Calculated properties

Calculations on AgI [Pm-3m] with PET-OMAD-S (machine-learned potential) yield a volume of 26.0 Å³/atom. In the lab, AgI (P6mm) shows a volume of 34.45 Å³/atom (diffraction).
With r2SCAN, we obtain for antifluorite Mg₂Sn (at 4 GPa) a volume of 23.8 Å³/atom. Experiment gives Mg2Sn (Fm-3m) at ambient pressure a volume of 25.73 Å³/atom (diffraction).
With LDA, we obtain for Ti₂AlN [P6₃/mmc] (-1% biaxial strain in the (10-10) plane) a mean density of states in a window of roughly ±0.2 eV centred on E_F of 0.451 states/eV per atom.
Calculations on Al3P2As [Pmn21] with PBE yield a volume of 21.7 Å³/atom.
With rSCAN, we obtain for Al₃AsSb₂ [I-4m2] an electron effective mass m* of 0.18 mₑ.
With LDA, we obtain for wurtzite MgTe [P6₃mc] (+3% uniaxial strain along [1-100]) a volume of 33.4 Å³/atom. As measured, unstrained MgTe (P63mc) has a volume of 33.00 Å³/atom (diffraction).
Calculations on HMnO₂ [Cmcm] with PET-OMat-S (machine-learned potential) (remark: without LO-TO splitting) yield a highest-frequency Γ mode without LO–TO splitting of 1628 cm-1. Measurements on HMnO2 (gamma-HMnO2, P21/c) find a highest zone-centre phonon of 2650 cm⁻¹ (powder, FTIR).
Calculations on TiMoCN [P3m1] (+1% uniaxial strain along [0001]) with PBE yield a lattice parameter a of 2.938 angstrom, a lattice parameter c of 5.541 angstrom, a mass density of 6.806 g cm⁻³, a mean distance to the closest neighbouring atom of 2.157 angstrom, a shortest bond length from Mo to its first coordination sphere of 2.173 angstrom and a maximum first-shell Mo–neighbour separation r_max of 2.245 angstrom.
Calculations on FeCo₃ [P4/mmm] with PBE yield a lattice parameter a of 2.509 angstrom, a lattice parameter c of 7.136 angstrom, a mass density of 8.600 g cm⁻³, a mean distance to the closest neighbouring atom of 2.485 angstrom, a shortest bond length from Fe to its first coordination sphere of 2.509 angstrom and a maximum first-shell Fe–neighbour separation r_max of 2.556 angstrom.
With SevenNet-l3i5 (machine-learned potential), we obtain for Ca₂CdZnO₄ [P4/mmm] a volume of 13.1 Å³/atom.
Calculations on cubic SrTiO₃ [Pm-3m] (-4.5% biaxial strain in the (111) plane, other dimensions held) with PBE yield an electron effective mass m* of 0.51 mₑ. In experiments on SrTiO3 (Pm-3m), the electron mass is 1.8 mₑ (roughly, a density-of-states mass, at light doping, below 9 K, from the electronic specific heat, on Nb-doped single crystals).
With SevenNet-l3i5 (machine-learned potential), we obtain for CoPdBiAs [Pmm2] a formation enthalpy of -0.16 eV/atom.
Calculations on In₃GaSe₂S₂ [P3m1] (+1.5% biaxial strain in the (0001) plane) with PBE+D3(BJ) yield a lattice parameter a of 3.942 angstrom, a lattice parameter c of 16.04 angstrom, a mass density of 4.894 g cm⁻³, a mean distance to the closest neighbouring atom of 2.569 angstrom, a shortest bond length from S to its first coordination sphere of 2.454 angstrom and a maximum first-shell S–neighbour separation r_max of 2.547 angstrom.
With r2SCAN, we obtain for NaAsNF [R3m] a calculated energy gap of 1.80 eV.
Calculations on HgMgSeTe [R3m] with MACE-MPA-0 (machine-learned potential) yield a polycrystalline shear modulus in the Voigt-Reuss-Hill approximation of 13.75 GPa, a VRH-averaged elastic modulus E of 36.71 GPa, a C11 of 61.63 GPa, a C12 of 28.23 GPa, a C13 of 23.06 GPa and a C33 of 62.96 GPa.
With PW91, we obtain for Mn₃Ru₃Ge₂ [Amm2] (on the lattice of Mn3Co3Ge2) a calculated energy gap of 0.00 eV.
With PBE, we obtain for NbWCN [Fdd2] a mean density of states in a window of roughly ±0.4 eV centred on E_F of 0.133 states/eV per atom.
Calculations on Sr₂RuTaO₆ [P4/mmm] with r2SCAN yield a volume of 12.8 Å³/atom.
Calculations on Cd₂HgTe₃ [I-4m2] (-2.4% biaxial strain in the (001) plane) with PET-OMAD-S (machine-learned potential) yield a minimum optical phonon frequency ω_min at the Γ point (imaginary modes negative) of 22.63 cm-1.
With PBEsol, we obtain for GaAlO3 [Cm] (-4.5% biaxial strain in the (001) plane) (remark: doubtful) a directional harmonic mean hole mass ⟨1/m_h*⟩⁻¹ of 2.463 mₑ.
Calculations on VPtTe₄ [P2/m] (-3% biaxial strain in the (100) plane) with LDA yield a net magnetic moment μ of 0.25 μB per atom.
Calculations on Al₆S₇ [P2₁/m] (at 6 GPa) with PBEsol yield a lattice parameter a of 8.117 angstrom, a cell length b of 3.472 angstrom, a lattice parameter c of 15.36 angstrom, a mass density of 3.024 g cm⁻³, a mean distance to the closest neighbouring atom of 2.358 angstrom and an avg. 1NN shell distance (Al site) of 2.501 angstrom.
Calculations on Y3AlN4 [P3m1] with PET-OMAD-S (machine-learned potential) yield a formation enthalpy of -1.47 eV/atom.
Calculations on BiSbTe3 [Cm] with LDA (remark: doubtful: it includes the strain energy of another functional's geometry) yield a formation enthalpy of -0.10 eV/atom.